Calculated properties

## Ba2ZrTiO6 (Pmm2)
PBEsol+U results
calculated band gap: 2.53 eV
experiment: Ba2ZrTiO6 (alloy, Pm-3m): band gap 3.3 eV (diffuse reflectance)

## SrHfP6 (Cm), on the lattice of SrHfAs6
PBE results
calculated band gap: 0.00 eV

## cobalt(II) selenide (#194), under uniaxial strain of -2.4% in the [0001] direction
PBE results
calculated band gap: 0.00 eV

## Sr2Hg4CdSn (R-3m)
PBE results
calculated band gap: 0.00 eV

## HfPtS4 (#10), (100)-plane biaxial strain: +2.4%
LAK results
calculated band gap: 0.97 eV

## HfSTe, sheet, on the lattice of MoSTe
PBE results
calculated band gap: 0.00 eV

## HfRuTi2O8 (P422)
HSE06 results
remark: doubtful: the step to a band edge, which was taken from another method's bands, may not hold here
calculated band gap: 1.79 eV

## SnSi6Ge7 (R3), -0.8% biaxial strain in the (0001) plane
PBE0@PBE results
calculated band gap: 1.68 eV

## Mg6Sb3As (#166)
PBEsol+D3(BJ) results
calculated band gap: 0.20 eV

## Mo2SSe2Te (#8), pressurized to 2 GPa
PBE+D3(BJ) results
calculated band gap: 0.48 eV

## Ge2SiN4 (#11), (001)-plane biaxial strain: +1.6%
HSE06@PBE results
calculated band gap: 4.37 eV

## Sn2Ge5Te7 (C2/m)
WC results
remark: doubtful: so small a gap may close between the k-points
calculated band gap: 0.04 eV

## HfZr3N4 (#12), under uniaxial strain of -3% in the [100] direction
PBE results
calculated band gap: 0.00 eV

## Li8Se3O (Pm-3m), on the lattice of Li8S3O
HSE06@PBE results
calculated band gap: 3.40 eV

## InGaN2 (#115), (001) in-plane biaxial strain of +1%, no out-of-plane cell relaxation
r2SCAN+D4 results
calculated band gap: 0.61 eV
experiment: In0.5Ga0.5N (alloy, wurtzite, P63mc): band gap 1.75 eV (film, 295 K, optical absorption)

## zinc-blende silver(I) bromide, (001)-plane biaxial strain: +0.5%
HSE06@PBE results
calculated band gap: 2.40 eV
experiment: unstrained AgBr (Fm-3m): band gap 2.5 eV (powder, UV-vis diffuse reflectance)

## Zr2As3PS12 (#6), strained +0.75% in shear between [001] and [010]
r2SCAN+D3(BJ) results
calculated band gap: 1.47 eV

## AuIn2Sn2Sb (#160), (0001)-plane biaxial strain: +1.2%
rev-vdW-DF2 results
calculated band gap: 0.00 eV

## InAlAsSb (R3m)
r2SCAN+rVV10 results
calculated band gap: 0.00 eV

## SrCa2F6 (#164), (0001) in-plane biaxial strain of -3.6%, no out-of-plane cell relaxation
r2SCAN results
calculated band gap: 8.24 eV

## CuS, sheet
HSE06 results
calculated band gap: 0.00 eV

## In4GaAl3N8 (#8), (001)-plane biaxial strain: -0.5%
PBE results
calculated band gap: 0.72 eV

## NbW3Te8 (#6)
rev-vdW-DF2 results
calculated band gap: 0.00 eV

## cubic BTO (#221), (001)-plane biaxial strain: +1.6%
PBEsol results
calculated band gap: 1.67 eV
experiment: unstrained BaTiO3 (Pm-3m): band gap 3.41 eV (thermal gap from high-temperature equilibrium conductivity (above 600 C), conductivity minimum vs PO2)

## InBP2 (#164)
r2SCAN+SOC results
calculated band gap: 0.00 eV

## Zr4CSb4 (#139)
LDA results
calculated band gap: 0.00 eV

## WZ gallium(III) arsenide
GW (G0W0 from PBE) results
calculated band gap: 0.93 eV
experiment: GaAs (ZnS type, F-43m): band gap 1.35 eV (298 K)

## SnSi3O8 (#143), pressurized to 1.5 GPa
HSE06@PBE results
calculated band gap: 5.43 eV

## Cd4SiS6 (#9), strained +3% in shear between [010] and [001]
PBE+D4 results
calculated band gap: 1.55 eV
experiment: unstrained Cd4SiS6 (monoclinic, Cc): band gap 2.75 eV

## BiFeO3 (P4mm), on the lattice of BiRuO3
PBE+U results
calculated band gap: 0.00 eV

## TiCrN (#156)
PBE results
calculated band gap: 0.00 eV

## PbCdS2 (P3m1), at 1 GPa
PBE0@PBE results
calculated band gap: 2.47 eV